First-principles data

Tc4H3 in Fd-3m; DFT (r2SCAN); total magnetic moment per atom 0.00 μB/atom
4H-tin disulfide in P63mc, No. 186, temperature: 600, doping: 20; scattering in proportion to the density of states in r2SCAN with spin-orbit coupling; n-type Seebeck coefficient S (n = 10²⁰ cm⁻³, T = 600 K, scattering rate ∝ DOS) -147 uV/K; p-type Seebeck coefficient S (10²⁰ cm⁻³, 600 K, DOS-proportional scattering) 346 uV/K
NaSr2BiS4 (sodium strontium bismuth sulfide) in Cmmm, No. 65; DFT (r2SCAN); atomic volume 26.1 Å3/atom
intermetallic LaY in P63/mmc, No. 194; linear response in PBEsol; electron-phonon coupling parameter λel-ph 0.82
LiLaI2 (lithium lanthanum iodide) in P-3m1, No. 164; r2SCAN+rVV10; atomic volume 29.3 Å3/atom
BN in Fm-3m; r2SCAN, of the electrons alone, at long wavelengths; n 2.837; birefringence Δn 0.000 [experiment: BN (4-coordinated): refractive index = 2.117 (at 589 nm); BN (hexagonal layered (hBN), P63/mmc): size of the birefringence = 0.9 (single crystal, at 250 nm, optically negative, imaging spectroscopic ellipsometry)]
AgMnBr3 (silver manganese bromide) in R-3, No. 148; r2SCAN+U+rVV10; theoretical density 5.14 g/cc
LiBF4 (lithium tetrafluoroborate) in I-4, No. 82; r2SCAN, of the electrons alone, at long wavelengths; birefringence Δn 0.003; n 1.272
Ti6PdSb (titanium palladium antimonide) in Pm-3, No. 200; DFT (r2SCAN); atomic volume 16.8 Å3/atom
Rb3AsO4 (rubidium arsenate) in Pnma, No. 62; r2SCAN+rVV10; total magnetic moment per atom 0.00 μB/atom
K2Lu3Zn6Ge4 (potassium lutetium zinc germanide) in P-3m1, No. 164, wavelength: 633, thickness: 10; r2SCAN, for the best-conducting or the mean polarisation (remark: above a zero of ε1 at 0.81 eV that is too damped to count); energy of the first plasmon for the polarisation of highest conductivity or averaged over polarisations 13.39 eV
LuTcMn2B2 (lutetium technetium manganese boride) in Cmmm, No. 65; DFT (r2SCAN); atomic volume 12.8 Å3/atom